{"formula": "La8P4S3", "sg": "C2/m", "xc": "r2SCAN+rVV10", "energy of formation [eV per atom]": -1.98}
{"formula": "WF5", "sg": "C2/c", "xc": "r2SCAN+U+rVV10", "energy of formation [eV per atom]": -2.67, "experimental value": "WF5 (C2/m): formation enthalpy -1457 kJ/mol (alkaline hydrolysis calorimetry)"}
{"formula": "V3Mo2Ru", "sg": "P4/mmm", "xc": "r²SCAN", "energy of formation [eV per atom]": -0.24}
{"formula": "Y2Fe7B3", "sg": "P6/mmm", "xc": "r²SCAN", "energy of formation [eV per atom]": -0.21}
{"formula": "AgI2Br4", "sg": "P1", "xc": "r2SCAN+rVV10", "energy of formation [eV per atom]": -0.12}
{"formula": "AuPb3", "sg": "I-42m", "xc": "r²SCAN", "energy of formation [eV per atom]": -0.07, "experimental value": "formation enthalpy -6.399 kJ/mol (298 K, drop solution calorimetry in liquid lead)"}
{"formula": "La2Mg4IrPt", "sg": "Amm2", "xc": "r²SCAN", "energy of formation [eV per atom]": -0.63}
{"formula": "SrAg2InGa", "sg": "Imm2", "xc": "r²SCAN", "energy of formation [eV per atom]": -0.34}
{"formula": "PdAuSb2", "sg": "P-3m1", "xc": "r²SCAN", "energy of formation [eV per atom]": -0.23}
{"formula": "Ca2TiTaN4", "sg": "P2/m", "xc": "r²SCAN", "energy of formation [eV per atom]": -1.56}
{"formula": "Mo2Be3B2", "sg": "C2/m", "xc": "r²SCAN", "energy of formation [eV per atom]": -0.35}
{"formula": "Na3Cd2TcO6", "sg": "C2/m", "xc": "r²SCAN", "energy of formation [eV per atom]": -1.58}